Computed values

Formula, Space group, System, Theory, Remark, Result, measured
rock-salt PbSe, -, -, SevenNet-0 (machine-learned potential), -, volume 30 Å³ per atom, volume = 28.71 Å³/atom (diffraction)
Mo₅Ti, #123, -, DFT-PBE, -, unit-cell edge length a 3.158 Å; c-axis length 9.512 Å; ρ_calc 9.239 g/cm3; average nearest-neighbour interatomic distance 2.726 Å; average distance d_avg from Ti to the 8 nearest atoms 2.759 Å, -
GaTe, -, "neutral Te_Ga center (site 3 of 3) in a sheet, supercell of 36 atoms", PBE+D3, doubtful, valence band maximum below the vacuum level 4.7 eV, -
Al3GaSb4, P-43m, -, DFT-PBE, -, ρ_calc 4.410 g/cm3; average nearest-neighbour interatomic distance 2.691 Å; unit-cell edge length a 6.216 Å; average distance d_avg from Ga to the 4 nearest atoms 2.693 Å; average distance d_avg from Al to the 4 nearest atoms 2.691 Å, -
WMo2C3, P-6m2, -, PET-OMat-S (machine-learned potential), -, K0 356 GPa, -
alpha-Ga₂O₃, -, "(0001) surface, 4.5 Å thick", revPBE, -, "theoretical direct gap Eg,dir 2.524 eV", "bulk Ga2O3 (corundum, R-3c): smallest direct gap = 5.32 eV"
Rb₃As₅O₉, #157, "neutral V_Rb center, supercell of 34 atoms", DFT-PBEsol, -, net spin magnetisation per cell 1 μ_B; maximum local spin moment 0.083 μ_B, -
Sc₄YN₅, #166, "C_N center (site 3 of 3), 6.67% C doping", DFT-PBEsol, doubtful, net spin magnetisation per cell 0.162 μ_B; maximum local spin moment 0.032 μ_B, -